Computed values

Formula & Symmetry & System & Functional & Remark & Mean atomic volume [Å3/atom] & lab value \\
\hline
CaSn$_2$Se$_3$ & P-3m1, #164 & - & HSE06 & - & 27.3 & - \\
MgCu$_5$ & Cmmm, #65 & - & r2SCAN & - & 12.4 & - \\
Sc$_2$Zr$_2$Ag & I4/mmm, #139 & - & HSE03 & - & 22.4 & - \\
CrNi$_4$ & I4/m, #87 & - & SevenNet-l3i5 (machine-learned potential) & - & 10.9 & - \\
RbKCsTiOF$_5$ & Imm2, #44 & - & SevenNet-l3i5 (machine-learned potential) & - & 21.7 & - \\
Fe$_2$Si & P-3m1, #164 & - & HISS & doubtful & 11.9 & - \\
MoBr$_3$ & R-3c, #167 & - & PBEsol & not the ground state & 25.7 & MoBr3 (Pmmn): volume = 28.53 Å³/atom (diffraction) \\
Fe$_2$Co & I4/mmm, #139 & pressure: 4 GPa & MEAM (force field) & - & 11.4 & - \\
VMn$_2$ & I4/mmm, #139 & - & SCAN & - & 11.2 & - \\
Ir$_2$CdGa & P4/mmm, #123 & - & MACE-MPA-0 (machine-learned potential) & doubtful: it relaxed to a cell whose proportions differ from the given one's by over 8% & 15.6 & - \\
Mo$_2$Mn$_3$Si & R-3m, #166 & - & PBEsol & - & 12.3 & - \\
FeRh$_3$Al$_2$ & P4/mmm, #123 & uniaxially strained by -1.5% along [100] & optPBE-vdW & - & 13.5 & - \\
MgHg2Te3 & Imm2 & at 4 GPa & PBEsol & - & 31.4 & - \\
CoPt2Cu3 & Cmcm & - & EAM (force field) & - & 12.2 & - \\
Ag2InGaSeTe3 & P1 & at 6 GPa & LDA & doubtful: this method may have relaxed the cell to another structure than the given one & 24.9 & - \\
zincblende BP & - & (110) in-plane biaxial strain of -1% & GFN1-xTB (tight binding) & - & 11.8 & unstrained BP (F-43m): volume = 11.68 Å³/atom (diffraction) \\
ordered Mg$_{0.8}$Zn$_{0.2}$Se & R3m, #160 & pressure: 1.5 GPa & r2SCAN & - & 24.9 & - \\
Ni$_4$Au & C2/m, #12 & - & HSE06 & doubtful: the cell isn't fully relaxed & 13.0 & - \\
InBiTa2O8 & P-1 & - & PBEsol & - & 12.7 & - \\
CaLa$_2$Pd$_3$ & P4/mmm, #123 & - & r2SCAN & - & 23.8 & - \\
NaLi2O9 & Imm2 & - & r2SCAN & - & 10.4 & - \\
BeZnPb$_2$P$_2$As$_2$ & P1, #1 & - & HSE06 & - & 23.5 & - \\
ordered Cd$_{0.4}$Hg$_{0.6}$S$_{0.2}$Se$_{0.8}$ & R3m, #160 & - & PBEsol & - & 27.8 & - \\
CdSiP$_2$ & I-42d, #122 & uniaxially strained by +1% along [100] & LDA & - & 20.5 & - \\
ZnInGaHfN4 & Pm & - & PBEsol & - & 13.4 & - \\
SnTe & R3m, #160 & - & PET-MAD-S 1.6 (machine-learned potential) & - & 32.7 & SnTe (Fm-3m): volume = 31.11 Å³/atom (diffraction) \\
Zr3CuGa5 & P-62m & - & PBEsol & - & 16.7 & - \\
Pt$_2$B & P6$_3$/mmc, #194 & (0001) in-plane biaxial strain of +2.25% & r2SCAN & - & 13.1 & - \\
L12 TiPd3 & Pm-3m & +0.75% biaxial strain in the (111) plane & HSE06 & - & 14.8 & unstrained TiPd3 (Pm-3m): volume = 13.94 Å³/atom (diffraction) \\
LiGaSeS & I2$_1$2$_1$2$_1$, #24 & - & rev-vdW-DF2 & - & 21.9 & - \\
Ba$_4$AuZn & P4/mmm, #123 & - & HSE06 & - & 43.7 & - \\
ordered GaAlTe$_{1.5}$S$_{1.5}$ & Cm, #8 & - & HSE06+D3(BJ) & - & 22.9 & - \\